Computed values

Compound, Symmetry, Case, measured, Theory, Remark, Calculated band gap [eV]
intermetallic MnCo4Ga3, Pmmm, "(100) biaxial strain, ε∥ = +2.4%, ε⊥ = 0", -, PBEsol+DMFT, -, 0.00
MnPdSeS3, Cm, lattice fixed to that of MnNiSeS3, -, rev-vdW-DF2, -, 0.00
Rb5CuO2Te, P4/mmm, -, -, DFT (r2SCAN), -, 1.11
BePbSn2As4, I-4, -, -, MS-PBEl, -, 0.00
GeTiO3, P4mm, at 12 GPa, -, AM05, -, 1.44
Pb4H8N2S2, C2/c, -, -, GW (G₀W₀@r2SCAN), -, 2.76
indium selenide (In2Se5), Cc, "-3% [100] uniaxial strain, lateral dimensions fixed", -, DFT (r2SCAN), -, 1.48
Sn3Mg2Se2Te3, Immm, (001)-plane biaxial strain: -1.5%, -, OFR2, -, 0.28
CuAlTe2, P42/m, -, CuAlTe2 (I-42d): band gap 2.06 eV, hybrid DFT (HSE06), -, 2.80
Y3RhPd2Ga3, P-62m, on the lattice of Sc3RhPd2Ga3, -, DFT-PBEsol, -, 0.00
Ti2V2CN3, Cmmm, +2.4% uniaxial strain along [001], -, TM, -, 0.00
intermetallic V2Pt3Zn, P4/mmm, (110)-plane biaxial strain: +0.8%, -, rMS-RPBEl, -, 0.00
PbV2O6, P-31m, -, PbV2O6 (Pnma): band gap 2.6 eV, DFT-PBEsol, doubtful: the gap is so narrow that the bands may be crossed or inverted, 0.11
tantalum selenide (TaSe2), P4_2/mnm, -, "TaSe2 (phase not stated): band gap 0 eV (a metal, no gap)", hybrid DFT (HSE06), -, 0.00
C4H10N4Te2, P-1, at 4 GPa, -, vdW-DF2, -, 1.76
CuAlSSe, C2, -, -, hybrid DFT (HSE06), -, 2.67
tin platinum molybdenum telluride (SnPt2MoTe8), P2/m, -, -, DFT (r2SCAN), -, 0.00
In2AlBN4, R3m, -, -, hybrid DFT (HSE06), -, 1.74
InCu3Se2, C2/m, -, -, hybrid DFT (HSE06), -, 0.77
anticotunnite Li2O, -, (100)-plane biaxial strain: -1.5%, unstrained Li2O (Fm-3m): band gap 8.0 eV (single crystal), hybrid DFT (HSE06), -, 7.86
tungsten carbide (W4C3), R-3m, lattice fixed to that of V4C3, -, r2SCAN+SOC, -, 0.00
niobium cobalt nickel silicide (Nb2CoNiSi2), R-3m, -, -, DFT-PBEsol, -, 0.00
BaBiSe2F, P4/nmm, "+1.5% [110] uniaxial strain, lateral dimensions fixed", -, evGW0@r2SCAN, -, 0.77
MgAg2TeSe4, Imma, "(010) biaxial strain, ε∥ = +1%, ε⊥ = 0", -, hybrid DFT (HSE06), -, 0.00
zirconium titanium tin selenide (ZrTiSn2Se2), P4mm, -, -, LAK, -, 0.00
Ag2CuPTe4, I-4, -, -, EV93, doubtful: the gap is so narrow that the bands may be crossed or inverted, 0.05
MgHg4SeTe4, Imm2, lattice fixed to that of CdHg4SeTe4, -, hybrid DFT (HSE06), -, 0.38
nickel silicide (NiSi), Pmmn, shear strain of +1.2% between the [100] and [001] directions, "unstrained NiSi (Pnma): band gap 0 eV (metallic, no gap)", hybrid DFT (HSE06), -, 0.00
C9H6AuClN3PS3, P-1, at 6 GPa, -, DFT (LDA), -, 2.52
Sr2AuAsO6, C2/m, (010)-plane biaxial strain: -0.75%, -, DFT-PBEsol, -, 1.68
silver lithium iridium hydride (AgLi2IrH6), P-3m1, (0001)-plane biaxial strain: +0.5%, -, DFT-PBEsol, -, 1.66
copper tin telluride (CuSn2Te3), Immm, -, -, DFT (r2SCAN), -, 0.00